Formula; Space group; Case; Method; Remark; Result; experiment
GeNBr; -; 2D sheet; GGA-PBE; -; "average distance from each atom to its closest neighbor 2.186 angstrom; vertical height h between the lowest and highest atoms 5.588 angstrom; a-axis lattice constant 3.321 angstrom; lattice constant b 3.884 angstrom; mean distance d_avg of the 4 nearest atoms from the Ge site 2.019 angstrom"; -
ordered Sn₀.₂₅Si₀.₂₅Ge₀.₅; Pm; uniaxial [001] strain of +2%; GGA-PBEsol; -; "longest Sn bond length in the first coordination shell 2.662 angstrom; mean lateral strain ε_lat -0.321 %"; -
MoNbN₂; P6̄m2; pressure: 15 GPa; GGA-PBEsol; -; "a-axis lattice constant 2.851 angstrom; cell parameter along the c axis 11.12 angstrom; mass per unit volume 9.200 g/cm^3; average distance from each atom to its closest neighbor 2.147 angstrom; min. N–1NN distance 2.130 angstrom; longest N bond length in the first coordination shell 2.180 angstrom"; -
Ni₃CoFe₄; P4mm; -; GGA-PBEsol; -; "average DOS within approximately ±0.2 eV of the Fermi level 1.013 states/eV per atom; spin polarization near EF -42.01 %; max. atomic spin moment ms 2.450 μ_B"; -
ZrCaB₄C₄; P4/m; -; GGA-PBEsol; -; atomic volume 9 Å³/atom; -
AlGaP2O8; C2; -; GGA-PBE; -; calculated direct band gap 5.021 eV; -
YLa₅O₉; P3m1; (0001) biaxial strain, ε = -2.4%; GGA-PBE; -; strain component in the direction normal to (0001) 2.839 %; -
WTiLi₂O₆; R3; -; GGA-PBE; doubtful; CBM effective mass 1.43 m0; -
CuPt-ordered In₀.₅Ga₀.₅Sb; R3m; pressure: 2 GPa; GGA-PBEsol; -; atomic volume 30 Å³/atom; -
ordered Hg₀.₅Mg₀.₅S₀.₇₅Se₀.₂₅; P3m1; -; GGA-PBEsol; -; K0 55 GPa; -
MgZn4O5; P3m1; +1% biaxial strain in the (0001) plane; MACE-MPA-0 (machine-learned potential); -; atomic volume 12 Å³/atom; -
PdRb₂Te₂; Immm; (001) biaxial strain, ε∥ = +3%, ε⊥ = 0; LDA; -; lowest zone-centre optic mode frequency (negative when imaginary) 42.41 cm-1; -
ZrHf₂CN₂; C2/m; C2/m ordering; GGA-PBE; -; "average DOS within approximately ±0.4 eV of the Fermi level 0.260 states/eV per atom; energy difference ΔE with respect to the C2 ordered configuration -0.894 meV per atom"; -
AlGaCo; F4̄3m; -; GGA-PBEsol; -; lowest zone-centre optic mode frequency (negative when imaginary) 217.9 cm-1; -
LaSO; Cmce; uniaxial [100] strain of +1.5%; MACE-MPA-0 (machine-learned potential); -; atomic volume 20 Å³/atom; unstrained LaSO (Cmce): volume 19.43 Å³/atom (diffraction)
RbLaZr2O6; Amm2; +2.4% biaxial strain in the (001) plane; HSE06@PBE; -; calculated direct band gap 5.479 eV; -
FeMgO₂; Pmmm; (001) biaxial strain, ε = +0.5%; GGA-PBE; doubtful; average DOS within approximately ±0.4 eV of the Fermi level 0.644 states/eV per atom; -
MoW₂NbSe₈; Pmm2; (010) biaxial strain, ε = -2.25%; GGA-PBEsol; -; calculated energy gap 0.0 eV; -
ordered Mg₀.₅Zn₀.₅O; R3̄m; -; GGA-PBE; -; "mass per unit volume 5.108 g/cm^3; average distance from each atom to its closest neighbor 2.135 angstrom; a-axis lattice constant 3.042 angstrom; cell parameter along the c axis 14.81 angstrom; shortest interatomic distance involving Zn 2.171 angstrom"; -
InB₂N₃; Fmm2; -; LAK; -; directionally averaged hole effective mass (harmonic mean) 1.092 m0; -
FeCo₃; P3̄m1; -; PET-OMat-S (machine-learned potential); -; "arithmetic mean of the Voigt and Reuss shear moduli 54.67 GPa; polycrystalline Young's modulus (Hill) 144.3 GPa; elastic constant C11 238.6 GPa; elastic constant C12 126.2 GPa; elastic constant C13 55.80 GPa; elastic constant C33 252.2 GPa"; -
HgNa₂O₂; I4/mmm; +2.4% [100]/[001] shear strain; LDA; -; "strain energy per atom 0.179 meV per atom; shear stress τ 0.256 GPa"; -
BiSbTe₃; -; 2D sheet, both in-plane lattice constants changed by +0.5%; GGA-PBEsol; without LO-TO splitting; highest Γ-point phonon frequency 169 cm-1; -
Ba₂F₂ClI; P4mm; uniaxial [110] strain of -0.5%; PET-OMat-S (machine-learned potential); -; atomic volume 29 Å³/atom; -
ScBaO₂I; Cmcm; -; GGA-PBEsol; -; heat of formation -2.8 eV per atom; -
TiCu; Pm3̄m; in the CuZr lattice; GGA-PBEsol; -; "average distance from each atom to its closest neighbor 2.793 angstrom; mean distance d_avg of the 8 nearest atoms from the Ti site 2.793 angstrom"; -
SnCoCuAg; F4̄3m; -; GGA-PBEsol; -; heat of formation 0.2 eV per atom; -
AlGa₂As₃; Imm2; -; GFN1-xTB (tight binding); -; atomic volume 23 Å³/atom; -
rhombohedral CsGeBr₃; -; -; GGA-PBEsol; doubtful: the result may have an error that comes from the set-up or the analysis; CBM effective mass 0.11 m0; -
TaWS2Te2; P-6m2; -; PBE+D3(BJ); -; "a-axis lattice constant 3.375 angstrom; cell parameter along the c axis 12.87 angstrom; mass per unit volume 8.947 g/cm^3; average distance from each atom to its closest neighbor 2.601 angstrom"; -
1T-HfS₂; -; (0001) biaxial strain, ε = +1.5%; PBE+D3(BJ); -; calculated energy gap 0.9 eV; unstrained HfS2 (1T, CdI2-type, P-3m1): band gap 1.99 eV (300 K, optical absorption)
Hg₃Sb; Pmmm; pressure: 2 GPa; SCAN; -; "average DOS within approximately ±0.2 eV of the Fermi level 0.395 states/eV per atom; average band velocity magnitude at EF 9.423 10⁵ m/s"; -